Calculated properties

Crystal	Symmetry	Case	Functional	Remark	Result	experiment
CdHg2S3	Cc	-	PET-OMat-S (machine-learned potential)	-	G_VRH 17.14 GPa; polycrystalline Young's modulus (Hill) 46.15 GPa; Poisson's ratio (Hill) 0.346; longitudinal wave velocity of the polycrystalline aggregate 3.397 km s⁻¹; polycrystalline transverse sound velocity 1.646 km s⁻¹; Debye temperature (elastic) 184.3 K	-
LaPd3Si	#99	-	vdW-DF3-opt1	-	atomic volume 18.5 Å3/atom	-
YZrCu2Ge2	#187	-	DFT-LDA	-	computed bandgap 0.00 eV	-
thortveitite-type Sc2Ge2O7	#12	+1.5% biaxial strain in the (100) plane	r2SCAN meta-GGA	-	E_strained − E_unstrained 3.532 meV atom⁻¹; average in-plane stress (σ_xx + σ_yy)/2 (tensile > 0) 3.017 GPa	-
YNiAuZn	R3m	on the lattice of YNiCuZn	SevenNet-l3i5 (machine-learned potential)	without LO-TO splitting	top zone-centre optical mode 232 cm⁻¹	-
TiTe2	#160	-	HSE06+D3(BJ)	-	atomic volume 25.2 Å3/atom	TiTe2 (P-3m1): volume 26.76 Å³/atom (diffraction)
Ba2Te2SeS3	#42	-	HSE06 hybrid DFT	-	formation enthalpy -1.12 eV per atom	-
Fr2RbK3H6	#8	-	DFT (PBEsol)	-	lowest Γ-point phonon frequency excluding acoustic modes (imaginary reported as negative) 30.37 cm⁻¹; mean high-frequency relative permittivity 3.257; direction-averaged n(0) 1.805	-